DFT results

thortveitite-type In2O7Si2
functional: r²SCANh
theoretical minimum direct band gap: 4.549 eV

tetragonal SiZr2 [No. 140], using the Zr2Ge cell parameters
functional: PET-MAD-S 1.6 (machine-learned potential)
lowest optical phonon frequency at Γ (imaginary shown as negative): 136.7 1/cm

CaAgP [F-43m]
functional: hybrid DFT (HSE06)
theoretical band gap: 0.74 eV

rhombohedral MgO8Sc4Zn [No. 160]
functional: SCAN+rVV10
remark: doubtful: it includes the strain energy of another functional's geometry
ΔH_f: -3.47 eV/atom

Ca2MgS3 [P-3m1]
functional: DFT-PBEsol
elastic stiffness coefficient c13: 41.00 GPa
elastic stiffness coefficient c33: 118.7 GPa
elastic stiffness coefficient c44: 47.82 GPa
ν (Hill average): 0.236
longitudinal sound velocity v_l (polycrystalline): 6.763 km/s
transverse wave speed c_T in a polycrystalline solid: 3.975 km/s

orthorhombic CaMg3O4 [No. 47]
functional: BLYP+D3
volume per atom: 10.7 Å3/atom

A15 IrNb3, ε_biax = +1% in the (001) plane
functional: hybrid DFT (HSE06)
theoretical band gap: 0.00 eV
experiment: unstrained IrNb3 (Pm-3n): band gap 0 eV (a metal, no gap)

tetragonal Al2N3Sc [No. 119], uniaxially strained by -2.25% along [100]
functional: RS-DDH
theoretical band gap: 3.79 eV

cubic Mg2NSc6 [No. 225]
functional: hybrid DFT (HSE06)
ν (Hill average): 0.195
longitudinal sound velocity v_l (polycrystalline): 6.732 km/s
transverse wave speed c_T in a polycrystalline solid: 4.144 km/s
elastic Debye temperature θ_D: 491.9 K

tetragonal Cd2OSe [No. 115]
functional: DFT-PBEsol
remark: doubtful: the cell and its end members may not have kept one structure
energy of mixing ΔE_mix (reference states: CdSe and CdO, both in space group F-43m): 85.28 meV/atom

trigonal As2BaLi2Sr [No. 164]
functional: DFT-PBEsol
elastic Debye temperature θ_D: 303.6 K

In3SbP2As2 [Amm2]
functional: DFT (r2SCAN)
average DOS within approximately ±0.2 eV of the Fermi level: 0.226 states/eV per atom

MgZnMo2N4 [P-3m1]
functional: optB88-vdW
electron effective mass m*: 0.71 m₀

trigonal Ca3Se2Te [No. 164]
functional: DFT (LDA)
lowest optical phonon frequency at Γ (imaginary shown as negative): 86.75 1/cm

trigonal Al3InN3Sb [No. 156]
functional: PBEsol+D3(BJ)
average DOS within approximately ±0.2 eV of the Fermi level: 0.159 states/eV per atom

SnI2 [R-3m], on the lattice of PbI2
functional: GW (G0W0 from PBE)
theoretical band gap: 2.75 eV
experiment: unstrained SnI2 (C2/m): band gap 2.4 eV

trigonal CdS2Se2Zn3 [No. 156]
functional: M11-L
hole effective mass (harmonic mean over directions): 0.405 m₀

Sr3Sc2O5S [P4/mmm]
functional: DFT-PBEsol
electron effective mass m*: 0.62 m₀

Pb2Hg2Se3Te [R3m]
functional: PBEsol+D3
ΔH_f: -0.18 eV/atom

monoclinic Hf5Te [No. 12]
functional: DFT (r2SCAN)
cell length a: 10.64 Å
cell length b: 3.978 Å
c-axis lattice parameter: 6.610 Å
crystallographic density D_x: 12.74 g/cm^3
mean nearest-neighbor separation: 3.036 Å
conventional unit-cell parameter β: 108.2 degrees

Mg2Cu3In [Cmmm]
functional: DFT (r2SCAN)
theoretical band gap: 0.00 eV

Cd2SSe [P3m1]
functional: Stillinger-Weber (force field)
ΔE (vs. P-4m2 phase): 1.66 meV/atom

Ga3AlB3N7 [R3m], at 8 GPa
functional: DFT (r2SCAN)
volume per atom: 8.6 Å3/atom

NaAgCaSnS4 [I-4]
functional: DFT-PBEsol
remark: without LO-TO splitting
highest-frequency Γ mode without LO–TO splitting: 332 1/cm

Mg2Ag6B [Fm-3m]
functional: DFT (r2SCAN)
average DOS within approximately ±0.2 eV of the Fermi level: 0.238 states/eV per atom

TaAsO5 [P4/n]
functional: SevenNet-0 (machine-learned potential)
G_Hill: 55.10 GPa
polycrystalline Young's modulus (Hill): 129.5 GPa
elastic stiffness coefficient c11: 167.0 GPa
elastic stiffness coefficient c12: -19.04 GPa
elastic stiffness coefficient c13: 40.14 GPa
elastic stiffness coefficient c33: 147.8 GPa

BaSnF6 [R-3m]
functional: DD-r²SCANH
theoretical minimum direct band gap: 11.02 eV

monoclinic AsFeTe [No. 14]
functional: N12
volume per atom: 16.8 Å3/atom

Cd2Zn3S2Te3 [R3m]
functional: DFT (r2SCAN)
ΔH_f: -0.63 eV/atom

GdTaO4 [P2/c], +1% biaxial strain in the (001) plane
functional: PBEsol+SOC
maximum local spin moment: 6.743 μB
maximum absolute local orbital moment: 0.015 μB

tetragonal MnY2Zn3 [No. 123]
functional: HISS
magnetization M: 0.69 μ_B/atom

tetragonal O2Rb2Zn [No. 139]
functional: DFT-PBEsol
volume per atom: 22.5 Å3/atom
experiment: O2Rb2Zn (P21/c): volume 21.15 Å³/atom (diffraction)